DFT results

C6N6O3 [P21/c], at 4 GPa by TASK => computed electronic band gap 4.06 eV
PbAsSe [Pnna] by r2SCAN-L (remark: doubtful: it includes the strain energy of another functional's geometry) => E_f -0.06 eV/atom
Pt5Ni3Si4 [I-42m], I-42m order with 42% unlike pairs by DFT (PBEsol) => mean atomic volume 14.1 Å^3/atom
VTiAs [P-62m] by DFT (PBEsol) => computed electronic band gap 0.00 eV
chalcostibite CuSbS2 [Pnma], -3.6% uniaxial strain along [010] by M06-2X => computed electronic band gap 4.35 eV [expt.: CuSbS2 (Pnma): band gap 1.5 eV (direct, p-type)]
GeBi2Sb2Se7 [P-3m1] by TASK => CBM effective mass 0.21 m_0
monoclinic barium bismuthate [C2/m], at 12 GPa by DFT (r2SCAN) => mean atomic volume 15.2 Å^3/atom [expt.: BaBiO3 (C2/m) at ambient pressure: volume 16.35 Å³/atom (diffraction)]
C3H6N8 [P-1], +1% biaxial strain in the (001) plane by r2SCAN+D4 => mean atomic volume 8.5 Å^3/atom [expt.: unstrained C3H6N8 (P-1): volume 8.57 Å³/atom (150 K, diffraction)]
InTeF [P-1] by PET-MAD-S 1.6+D3(BJ) (machine-learned potential) => mean atomic volume 25.6 Å^3/atom
Ca2YRuO6 [C2/m] by hybrid DFT (HSE06) (remark: not the ground state) => largest atomic spin magnetic moment 2.218 μ_B
InRh2Nb2Sb [I-42d] by PET-OMAD-S (machine-learned potential) => E_f -0.42 eV/atom
Ba2SiSe2S2 [P21/m] by DFT (PBEsol) => E_f -1.57 eV/atom
C4H10Cl2N10Zn [C2/c] by PET-MAD-S 1.6+D3(BJ) (machine-learned potential) => mean atomic volume 10.7 Å^3/atom [expt.: volume 11.06 Å³/atom (120 K, diffraction)]
Ti2NbSiGe5 [C2], at 4 GPa by DFT (r2SCAN) => longest Ge bond length in the first coordination shell 2.873 Å, volume change -2.675 %
C4H6N2Te3 [P21/c] by mBEEF => directionally averaged hole effective mass (harmonic mean) 1.755 m_0
Ag3Au4Pd [I4/mmm] by r2SCAN+D3(BJ)+SOC => mean atomic volume 16.6 Å^3/atom